At the r2SCAN level, Nb3 Ta5 [P4/mmm, no. 123] (biaxially strained by -0.75% in the (001) plane) shows a volume of 18 Å3/atom. At the PBEsol level, Pt2 Sc1 Si2 [I4/mmm, no. 139] shows a volume of 16 Å3/atom. According to PET-OMat-S (machine-learned potential), La3 Nb1 Sb5 [P6_3/mcm, no. 193] has a volume of 28 Å3/atom. According to r2SCAN, BaRhBiO6 [P-31c] has a volume of 16 Å3/atom. According to HSE06, Cd3 Hg1 S3 Se1 [P1, no. 1] has a volume of 27 Å3/atom. In the lab, C14H20CuF12N2O2 (P2/c) at ambient pressure shows a volume of 10.31 Å³/atom (295 K, diffraction). According to r²SCAN+D3(BJ), C14H20CuF12N2O2 [P2/c, no. 13] (at 1.5 GPa) has a volume of 9 Å3/atom. At the vdW-DF-C09 level, Al1 Cu1 Ru2 [P4/mmm, no. 123] shows a volume of 13 Å3/atom. According to rev-vdW-DF2, Bi3 Sc1 Se4 Te2 [Cm, no. 8] has a volume of 30 Å3/atom.